Computed values

Crystal, Space group, Case, Functional, Remark, Result, measured
BaSrZrSnO6, #216, (001) plane strained biaxially by -1%, DFT-LDA, -, density 6.597 g/cm³; mean distance to the nearest neighbour 2.187 Å; shortest distance from Sn to its first shell of neighbours 2.009 Å; longest distance from Sn to its first shell of neighbours 2.044 Å; strain normal to the (001) plane 0.593 %, -
gallium monochloride, #166, -, PBE+D3(BJ), -, density 3.505 g/cm³; mean distance to the nearest neighbour 2.638 Å; lattice constant a 3.903 Å; lattice constant c 22.66 Å; mean distance from the Ga site to its 3 nearest neighbours 2.638 Å, -
O3-NaVS2, -, -, DFT (PBEsol), not the ground state, density 3.278 g/cm³; mean distance to the nearest neighbour 2.521 Å; lattice constant a 3.527 Å; lattice constant c 19.48 Å; mean distance from the S site to its 3 nearest neighbours 2.427 Å, "a = 3.57, c = 19.65 Å (α-NaFeO2 type, hexagonal axes)"
PbHg2STe2, P3m1, -, DFT (PBEsol), -, density 7.255 g/cm³; mean distance to the nearest neighbour 2.775 Å; lattice constant a 4.443 Å; lattice constant c 11.99 Å; mean distance from the Pb site to its 4 nearest neighbours 3.037 Å, -
AuCu2Sn, #59, -, DFT (PBEsol), -, density 11.93 g/cm³; mean distance to the nearest neighbour 2.693 Å; lattice constant a 4.385 Å; lattice constant b 5.793 Å; lattice constant c 4.853 Å; mean distance from the Au site to its 12 nearest neighbours 2.806 Å, -
AgInV2O6, #123, -, DFT (PBEsol), -, density 6.547 g/cm³; mean distance to the nearest neighbour 2.027 Å; lattice constant a 3.758 Å; lattice constant c 7.554 Å; mean distance from the Ag site to its 12 nearest neighbours 2.687 Å, -
VSSe, #187, -, PBE+D3(BJ), -, density 5.066 g/cm³; mean distance to the nearest neighbour 2.409 Å; lattice constant a 3.210 Å; lattice constant c 11.90 Å; mean distance from the V site to its 6 nearest neighbours 2.409 Å, -
TaMoN2, #164, -, DFT (PBE), -, density 12.04 g/cm³; mean distance to the nearest neighbour 2.208 Å; lattice constant a 2.897 Å; lattice constant c 5.786 Å; mean distance from the Ta site to its 6 nearest neighbours 2.217 Å, -
cerium monoxide, #160, -, DFT (PBE), not the ground state, density 6.226 g/cm³; mean distance to the nearest neighbour 2.367 Å; lattice constant a 3.882 Å; lattice constant c 19.14 Å; mean distance from the Ce site to its 4 nearest neighbours 2.383 Å, CeO (Fm-3m): density 7.9 g/cm³
LaGaBi2O6, #146, -, DFT (PBE), -, density 7.835 g/cm³; mean distance to the nearest neighbour 2.138 Å; lattice constant a 5.843 Å; lattice constant c 15.54 Å; mean distance from the Bi site to its 6 nearest neighbours 2.425 Å, -
Cd2Mg2S3Se, Pmm2, -, DFT-LDA, -, density 3.917 g/cm³; mean distance to the nearest neighbour 2.471 Å; lattice constant a 4.083 Å; lattice constant b 4.085 Å; lattice constant c 11.40 Å; mean distance from the Mg site to its 4 nearest neighbours 2.458 Å, -
chalcopyrite lithium indium diselenide, -, -, DFT (PBEsol), -, density 4.492 g/cm³; mean distance to the nearest neighbour 2.545 Å; lattice constant a 5.950 Å; lattice constant c 11.68 Å; mean distance from the Li site to its 4 nearest neighbours 2.529 Å, "a = 5.807, c = 11.81 Å (powder); LiInSe2 (orthorhombic, Pna21): density 4.47 g/cm³"
LaScAl2O6, R32, -, DFT (PBE), -, density 5.270 g/cm³; mean distance to the nearest neighbour 1.977 Å; lattice constant a 5.296 Å; lattice constant c 12.99 Å; mean distance from the Sc site to its 3 nearest neighbours 2.111 Å, -
yttrium orthoaluminate, #148, -, DFT (PBEsol), -, density 4.875 g/cm³; mean distance to the nearest neighbour 1.965 Å; lattice constant a 5.199 Å; lattice constant c 14.31 Å; mean distance from the Y site to its 6 nearest neighbours 2.271 Å, "YAlO3 (perovskite, Pnma): density 5.35 g/cm³ (from unit-cell volume)"
TaSnSe4, #10, -, rev-vdW-DF2, -, density 6.819 g/cm³; mean distance to the nearest neighbour 2.631 Å; lattice constant a 5.999 Å; lattice constant b 3.658 Å; lattice constant c 6.832 Å; β of the conventional cell 91.40 °, -
Ru3O4, #227, -, DFT (PBEsol), -, density 7.840 g/cm³; mean distance to the nearest neighbour 2.011 Å; lattice constant a 8.537 Å; mean distance from the Ru site to its first shell of neighbours 2.039 Å, -
selenium, #12, -, DFT (PBE), -, density 5.653 g/cm³; mean distance to the nearest neighbour 2.678 Å; lattice constant a 6.946 Å; lattice constant b 3.872 Å; lattice constant c 5.178 Å; β of the conventional cell 91.87 °, "Se (phase not stated): density 4800 kg/m³, or 4.8 g/cm³ (at STP)"
NaIn5S8, F-43m, -, DFT (PBEsol), -, density 4.353 g/cm³; mean distance to the nearest neighbour 2.548 Å; lattice constant a 10.92 Å; mean distance from the Na site to its 4 nearest neighbours 2.549 Å, -
D022 NbPd3, I4/mmm, -, DFT (PBE), -, density 10.98 g/cm³; mean distance to the nearest neighbour 2.779 Å; lattice constant a 3.930 Å; lattice constant c 8.067 Å; mean distance from the Pd site to its 12 nearest neighbours 2.804 Å, "a = 3.87, c = 7.96 Å (diffraction)"
TaRePb2Si2, #12, -, DFT (PBEsol), -, density 13.12 g/cm³; mean distance to the nearest neighbour 2.789 Å; lattice constant a 9.338 Å; lattice constant b 3.473 Å; lattice constant c 6.984 Å; β of the conventional cell 110.5 °, -
InAlAsSb, #160, -, DFT (PBE), -, density 4.709 g/cm³; mean distance to the nearest neighbour 2.585 Å; lattice constant a 4.395 Å; lattice constant c 21.41 Å; mean distance from the In site to its 4 nearest neighbours 2.734 Å, -
tetragonal NaNbO3, P4/mbm, -, DFT (PBE), -, density 4.446 g/cm³; mean distance to the nearest neighbour 2.105 Å; lattice constant a 5.542 Å; lattice constant c 3.986 Å; shortest distance from Nb to another atom 1.993 Å, "a = 5.564, c = 3.943 Å (phase II, tetragonal, 873 K); NaNbO3 (lueshite, Pbcm): density 4.575 g/cm³ (X-ray density)"
Zr3MoSi4, #6, -, DFT (PBE), -, density 5.957 g/cm³; mean distance to the nearest neighbour 2.567 Å; lattice constant a 5.217 Å; lattice constant b 3.785 Å; lattice constant c 6.805 Å; β of the conventional cell 91.23 °, -
MgHg2STe2, #156, -, DFT (PBEsol), -, density 6.408 g/cm³; mean distance to the nearest neighbour 2.640 Å; lattice constant a 4.452 Å; lattice constant c 10.76 Å; mean distance from the Mg site to its 4 nearest neighbours 2.675 Å, -
Cu3AgBr4, #215, (001) plane strained biaxially by +2%, DFT (PBE), -, density 4.993 g/cm³; mean distance to the nearest neighbour 2.532 Å; shortest distance from Ag to its first shell of neighbours 2.714 Å; longest distance from Ag to its first shell of neighbours 2.714 Å; strain normal to the (001) plane -3.119 %, -
iron monoboride, #141, -, DFT (PBE), -, density 6.900 g/cm³; mean distance to the nearest neighbour 1.968 Å; lattice constant a 2.927 Å; lattice constant c 14.98 Å; shortest distance from Fe to another atom 2.139 Å, FeB (Pnma): density 6.75 g/cm³
MoMnN, #119, -, DFT (PBE), -, density 8.212 g/cm³; mean distance to the nearest neighbour 2.021 Å; lattice constant a 4.162 Å; lattice constant c 7.698 Å; mean distance from the Mo site to its 3 nearest neighbours 2.068 Å, -
RuNiAgAl, #216, -, DFT (PBE), -, density 8.670 g/cm³; mean distance to the nearest neighbour 2.636 Å; lattice constant a 6.089 Å; mean distance from the Ni site to its 8 nearest neighbours 2.636 Å, -
GeSn5O6, #99, -, rev-vdW-DF2, -, density 6.094 g/cm³; mean distance to the nearest neighbour 2.210 Å; lattice constant a 3.807 Å; lattice constant c 14.33 Å; mean distance from the Ge site to its 4 nearest neighbours 2.134 Å, -
MoRu, #187, -, DFT (PBEsol), -, density 11.45 g/cm³; mean distance to the nearest neighbour 2.709 Å; lattice constant a 2.739 Å; lattice constant c 4.399 Å; shortest distance from Ru to another atom 2.709 Å, -
Ba2PbHfO6, P4/mmm, -, DFT (PBEsol), -, density 8.385 g/cm³; mean distance to the nearest neighbour 2.263 Å; lattice constant a 4.219 Å; lattice constant c 8.415 Å; mean distance from the Pb site to its 6 nearest neighbours 2.126 Å, -
Ge2Ga2Se5, #164, -, rev-vdW-DF2, -, density 5.641 g/cm³; mean distance to the nearest neighbour 2.655 Å; lattice constant a 3.835 Å; lattice constant c 15.71 Å; mean distance from the Se site to its first shell of neighbours 2.729 Å, -